DFT results

[DFT (r2SCAN)] Tm₇S₉ in R-3: B0 = 71 GPa
[DFT (r2SCAN)] Al4ZrCN4 in R3m: B0 = 206 GPa
[r²SCAN+rVV10] IrSiS in P2₁/c: B0 = 187 GPa
[DFT (LDA)] Rb₂BaCu in P-3m1: B0 = 8 GPa
[DFT (r2SCAN)] Sc4Zr2Tc3Al3 in P-3m1: B0 = 126 GPa
[DFT (r2SCAN)] CaNi2Al8 in Pbam: B0 = 99 GPa
[DFT (r2SCAN)] YScPd4SnGe in P4/mmm: B0 = 127 GPa
[r²SCAN+U] Mn₂PtO₆ in P2₁2₁2: B0 = 233 GPa
[r²SCAN+rVV10] Cs₂SiICl₃ in Pnma: B0 = 12 GPa
[r²SCAN+rVV10] HgCdAs2P2 in C2: B0 = 47 GPa
[DFT (r2SCAN)] Na₃Zr₄Se₇ in C2/m: B0 = 64 GPa
[r²SCAN+rVV10] Pb₃Se₂S in P-3m1: B0 = 56 GPa
[DFT (r2SCAN)] Mg₂GeO₄ in Imma: B0 = 163 GPa; vs experiment: Mg2GeO4 (Pnma): bulk modulus = 120 GPa (Brillouin spectroscopy)
[r²SCAN+rVV10] Ca₂PbS₃ in Cmcm: B0 = 62 GPa
[DFT (r2SCAN)] LiCrV₂S₄ in P3m1: B0 = 72 GPa
[DFT (r2SCAN)] PdPt4S5 in Cccm: B0 = 136 GPa
[r²SCAN+U] Cu₃Co₂AlO₆ in P6₃/mcm: B0 = 195 GPa
[r²SCAN+rVV10] pyrochlore Sc₂Si₂O₇: B0 = 271 GPa
[DFT-PBEsol] LiMgCuGa in F-43m: B0 = 70 GPa
[DFT (r2SCAN)] SrC₃I in P2₁/m: B0 = 51 GPa
[DFT (r2SCAN)] Ag2ZnGeS4 in I-42m: B0 = 66 GPa
[DFT (r2SCAN)] AgCd₃ in I4/mmm: B0 = 67 GPa
[DFT (r2SCAN)] Ba₅Bi₆O₁₈ in P321: B0 = 114 GPa
[r²SCAN+U] MgNiP₂O₇ in C2: B0 = 140 GPa